With PBEsol, we obtain for Sc$_3$InGa$_2$N$_6$ in P3m1, trigonal (-3.6% biaxial strain in (0001), no Poisson relaxation) a theoretical min. direct gap of 1.309 eV. With optB88-vdW, we obtain for ordered In$_{0.2}$Ga$_{0.2}$Al$_{0.6}$As in R3m, rhombohedral (+1.5% biaxial strain in (0001), no Poisson relaxation) (remark: doubtful: the gap is so narrow that the bands may be crossed or inverted) a theoretical min. direct gap of 0.115 eV. With GLLB-SC, we obtain for Na2ZnBr4 in Pnma (-2.25% biaxial strain in the (001) plane, other dimensions held) a theoretical min. direct gap of 6.576 eV. Calculations on a sheet of WS$_2$ (tungsten(IV) sulfide) with LDA yield a theoretical min. direct gap of 1.987 eV. With HSE06, we obtain for h-boron nitride in P6$_3$/mmc, hexagonal a theoretical min. direct gap of 4.812 eV. Experiment gives BN (hexagonal (h-BN), P63/mmc) a smallest direct gap of 6.45 eV (film, doped, 300 K, photocurrent excitation spectroscopy). Calculations on CaZnSi$_2$O$_6$ clinopyroxene (shear strain of +2.25% between the [100] and [010] directions) with AM05 yield a theoretical min. direct gap of 4.395 eV. With TPSS, we obtain for a sheet of WMoS4 (-0.75% biaxial strain in its plane) a theoretical min. direct gap of 1.799 eV. With r2SCAN, we obtain for In2O3 in P-3m1 a theoretical min. direct gap of 1.042 eV. In the lab, In2O3 (Ia-3) shows a band gap of 2.61 eV. With HSE06@PBE, we obtain for Hf2SnPtS8 in P2/m a theoretical min. direct gap of 1.578 eV. Calculations on ZnTe in P63mc (+0.75% uniaxial strain along [11-20]) with HSE06@PBE yield a theoretical min. direct gap of 2.222 eV. As measured, unstrained ZnTe (cubic, F-43m) has a band gap of 2.26 eV (300 K). Calculations on SnSiO4 in I-4 (+1% biaxial strain in the (110) plane) with PBE+D3(BJ) yield a theoretical min. direct gap of 3.465 eV. Calculations on ordered Hf$_{0.25}$Zr$_{0.75}$O$_2$ in Amm2, orthorhombic (uniaxial strain ε = +0.75% along [010]) with HSE06@PBE yield a theoretical min. direct gap of 6.194 eV.